Within mBJ, Sc3In2YN6 in Amm2 is found to have a calculated minimum direct band gap of 1.562 eV.

BeCd2Te3 in Cmc21 (on the lattice of BeHg2Te3) was studied in r²SCAN+D3(BJ)-ATM, where its calculated minimum direct band gap equals 1.948 eV.

ScHfTaO6 in P42nm was studied in DFT-HSE06, where its calculated minimum direct band gap equals 5.145 eV.

Within DFT-HSE06, zincblende BP in F-43m (-3.6% uniaxial strain along [001], other dimensions held) is found to have a calculated minimum direct band gap of 4.021 eV. Experiment gives BP (F-43m) a smallest direct gap of 4.25 eV (film, photo- and electroreflectance).

Within HSEsol, Ba4As2HBr in R-3m is found to have a calculated minimum direct band gap of 1.870 eV.

Within DFT-PBEsol, cooperite (PtS) (at 3 GPa) (remark: doubtful: two programs disagree under PBEsol) is found to have a calculated minimum direct band gap of 0.507 eV. Experimentally, PtS (tetragonal, B17, P42/mmc) at ambient pressure has an optical gap of 0.8 eV (polycrystal).

Within HISS, NiO2F2 in P-1 (-2.4% uniaxial strain along [010]) is found to have a calculated minimum direct band gap of 2.706 eV.

Within DFT-HSE06, SnMgPb2Te4 in R3m (+2% biaxial strain in the (11-20) plane) is found to have a calculated minimum direct band gap of 1.109 eV, an energy relative to the unstrained structure of 3.993 meV atom⁻¹ and a mean in-plane stress (negative in compression) of 0.755 GPa.

Within DFT-HSE06, WMgS4 in C2/c is found to have a calculated minimum direct band gap of 1.389 eV.

Mg2BN2Br in C2/c (at 4 GPa) was studied in LAK, where its calculated minimum direct band gap equals 4.871 eV.

Within DSH, Al2GaScN4 in Pm (at 4 GPa) is found to have a calculated minimum direct band gap of 4.947 eV.

AlB2P2As in I-4m2 (+2% biaxial strain in the (001) plane, other dimensions held) was studied in HSEsol, where its calculated minimum direct band gap equals 1.416 eV.